Computed values

According to HSE12s, the (110) Rb2KOCl surface (Cmcm) (7.9 Å film) has a computed minimum direct band gap of 1.690 eV. According to LDA, the (11-20) CaLaPTe surface (R3m) (19.5 Å film) has an ionization potential of 4.1 eV. At the PBEsol level, FeIrO4 (I41md) shows an average DOS within approximately ±0.4 eV of the Fermi level of 0.529 states/eV per atom and a maximum spin magnetic moment on a single atom of 1.064 μB. According to PBEsol, the (100) surface of NaMg2InSe4 (I-42m) (6.2 Å film) has an ionization potential of 5.4 eV. At the r2SCAN level, Ag2FeSnS4 (Pmn21) (remark: not the ground state; doubtful: it includes the strain energy of another functional's geometry) shows a formation energy of -0.4 eV per atom. In experiments on Ag2FeSnS4 (phase not stated), the formation enthalpy is -322.1 kJ/mol, or -0.4173 eV/atom (298 K, EMF). At the r2SCAN level, neutral Au on the As site in AuAsO3 (C2/m) (30-atom cell, from the pure elements) shows an E_f of 4.8 eV. At the r2SCAN level, Mn4C (Pm-3m) shows a unit-cell parameter a of 3.942 Å, a calculated density of 6.285 g/cm³, a mean NN distance of 2.134 Å and a mean separation ⟨d⟩ between carbon and its 6 closest neighbors of 1.971 Å. In the lab, it shows a = 3.873 Å (X-ray powder diffraction). According to HSE03, Rb2ZnGe (Cmcm) has a computed bandgap of 0.7 eV. According to SevenNet-0 (machine-learned potential), VFeMnGeN (Fmmm) has a volume of 11 Å3/atom. At the PBEsol level, Rb substituting for Ba in BaLa2O4 (Fd-3m) (1 in 4) (remark: doubtful: the moment doesn't fit the electron count, so bands are partly filled on this k-mesh) shows a total magnetization of the cell of 0.663 μB and a maximum spin magnetic moment on a single atom of 0.077 μB. At the PET-OMat-S (machine-learned potential) level, TaV3Ir2Co4 (Amm2) shows a formation energy of -0.3 eV per atom. At the LDA level, a neutral Cl interstitial in RbScIn2Cl6 (R3) (30-atom cell, from the pure elements) (remark: doubtful: it includes the strain energy of another functional's geometry) shows an E_f of -0.7 eV. According to vdW-DF-cx, a neutral As vacancy in In4AsSb3 (Pm) (32-atom cell, from the pure elements) (remark: doubtful: it includes the strain energy of another functional's geometry) has an E_f of 2.1 eV. According to HISS, the (110) surface of LiAlTe2 (I-42d) (11.2 Å film) (remark: doubtful: it includes the strain energy of another functional's geometry) has a γ_surf of 0.4 J m-2. At the PBEsol level, the (110) Pd3CuZn surface (Cmcm) (7.9 Å film) shows a workfunction of 4.8 eV. According to HSE06, the (100) Ag2SiSe3 surface (Cmc21) (18.0 Å film) has an ionization potential of 5.9 eV. At the PBEsol level, the (001) surface of IrPt (I41/amd) (15.5 Å film) shows an average DOS within approximately ±0.2 eV of the Fermi level of 1.221 states/eV per atom. According to r2SCAN, Pd-site Pt in Nb2MnPd (P4/mmm) (1 in 8) has a unit-cell parameter a of 2.909 Å, a c lattice constant of 7.245 Å, an average distance from the dopant site to its 12 nearest neighbors of 2.889 Å and a relative change in mean atomic volume of 0.010 %. At the PBEsol level, SrPb2Se3 (Immm) shows a volume of 29 Å3/atom. According to PBEsol, the (11-20) Cr2InCl6 surface (P-31m) (6.2 Å film) has a CBM depth below vacuum of 5.1 eV. According to PBEsol+D3(BJ), As substituting for Au in Au (Fm-3m) (1 in 27) (remark: doubtful: it includes the strain energy of another functional's geometry) has a ΔE_sub of 0.6 eV. At the r²SCAN+rVV10 level, neutral Y on the Cu site in Y3CuO (Cmcm) (30-atom cell, from the pure elements) shows an E_f of 2.3 eV. According to r2SCAN, a neutral Nb-site vacancy in BaTi2Nb2O6 (P4/mmm) (33-atom cell, from the pure elements) has an E_f of 2.5 eV. At the r2SCAN level, MoAlN2 (P3m1) shows a computed bandgap of 0.0 eV.